Within HSE06+D3, BiCuOI2 [P4/nmm] is found to have a computed band gap Eg of 1.1 eV. monoclinic Ti3V2O9 [C2/c, monoclinic] was studied in HSE06 hybrid DFT, where its computed band gap Eg equals 2.4 eV. monoclinic ordered Ge0.75Si0.25O2 [P21/c, monoclinic] was studied in r2SCAN meta-GGA, where its computed band gap Eg equals 3.2 eV. Within HSE06 hybrid DFT, Tl6W2TeO18 [P321] is found to have a computed band gap Eg of 1.9 eV. monoclinic RbBiO2 [C2/c, monoclinic] was studied in HSE06 hybrid DFT, where its computed band gap Eg equals 3.2 eV. trigonal Y7Ir16O45(BO3) [P31m, trigonal] was studied in HSE06 hybrid DFT, where its computed band gap Eg equals 0.3 eV. GaAl4N5 [Cmc21] was studied in HSE06 hybrid DFT, where its computed band gap Eg equals 5.1 eV. Within HSE06 hybrid DFT, monoclinic Sr3PtZr2O9 [P21/c, monoclinic] is found to have a computed band gap Eg of 4.0 eV. Within r2SCAN meta-GGA, monoclinic Zr9Sn2C6Sb2 [P2/m, monoclinic] is found to have a computed band gap Eg of 0.0 eV. Within HSE06 hybrid DFT, TlCaB5O10 [P21/c] is found to have a computed band gap Eg of 4.0 eV. tetragonal TlInP2 [I-42d, tetragonal] was studied in r2SCAN meta-GGA, where its computed band gap Eg equals 0.1 eV. rhombohedral Ba3La4O9 [R3, rhombohedral] was studied in HSE06 hybrid DFT, where its computed band gap Eg equals 4.4 eV. As2S9 [R32] was studied in HSE06 hybrid DFT, where its computed band gap Eg equals 3.2 eV. SrB2O4 [Pbcn] was studied in HSE06 hybrid DFT, where its computed band gap Eg equals 6.8 eV. cubic La3Al [Pm-3m, cubic] was studied in r2SCAN meta-GGA, where its computed band gap Eg equals 0.0 eV. Experiment gives it a band gap of 0 eV (a metal, no gap). GaAl5O9 [C2/m] was studied in HSE06 hybrid DFT, where its computed band gap Eg equals 5.7 eV. Within HSE06 hybrid DFT, B-Nb2O5 [C2/c, monoclinic] is found to have a computed band gap Eg of 4.1 eV. Experimentally, Nb2O5 (amorphous) has a band gap of 3.4 eV. Within HSE06 hybrid DFT, Al(NH3)PO4 [P3] is found to have a computed band gap Eg of 7.0 eV. MgZn4S5 [P3m1] was studied in HSE06 hybrid DFT, where its computed band gap Eg equals 3.1 eV. RuSeS [Pmn21] was studied in HSE06 hybrid DFT, where its computed band gap Eg equals 1.5 eV. Within r2SCAN+U+rVV10, MnMoTeO6 [P21212] is found to have a computed band gap Eg of 2.4 eV. trigonal Al2SnSi2O8 [P-3, trigonal] was studied in r2SCAN meta-GGA, where its computed band gap Eg equals 4.2 eV. Within HSE06 hybrid DFT, tetragonal ordered HfRu2Sn0.5Ge0.5 [P4/mmm, tetragonal] is found to have a computed band gap Eg of 0.4 eV. Within GW (G₀W₀@r2SCAN), Pb16PdZr3Ti12O48 [P4mm] (start: r²SCAN) is found to have a computed band gap Eg of 2.6 eV. Ag4HgCdGe2S8 [P-4] was studied in DD-RSH-CAM with spin-orbit coupling, where its computed band gap Eg equals 2.2 eV. Y4MgGaSi2 [I4/mcm] was studied in r2SCAN meta-GGA, where its computed band gap Eg equals 0.0 eV. triclinic HfZr3TiTcSe12 [P1, triclinic] was studied in HSE06 hybrid DFT, where its computed band gap Eg equals 0.7 eV. tetragonal PbO [I41/a, tetragonal] was studied in HSE06 hybrid DFT, where its computed band gap Eg equals 3.5 eV. Measurements on PbO (tetragonal alpha-PbO (litharge), P4/nmm) find a band gap of 1.8 eV (single crystal, reflectivity). Ac2ScGaO6 [R-3] was studied in HSE06 hybrid DFT, where its computed band gap Eg equals 6.1 eV. Within HSE06 hybrid DFT, monoclinic CaLa2ZrO6 [P21/c, monoclinic] is found to have a computed band gap Eg of 6.2 eV. Within HSE06 hybrid DFT, monoclinic Hg2Cd3O4(OH)Cl [C2/m, monoclinic] is found to have a computed band gap Eg of 2.0 eV. Within r2SCAN meta-GGA, orthorhombic Ta2O5 [Pmmn, orthorhombic] is found to have a computed band gap Eg of 2.8 eV. Experimentally, Ta2O5 (phase not stated) has a band gap of 4.0 eV (approximate).